Calculated properties

HSE06+D3 gives monoclinic Al₂Se₃ (Cc) a volume of 24 Å³ per atom. Experimentally, it has a volume of 24.63 Å³/atom (diffraction).
r2SCAN+rVV10 predicts that hexagonal NiHfS₂ (P6₃mc) has a volume of 17 Å³ per atom.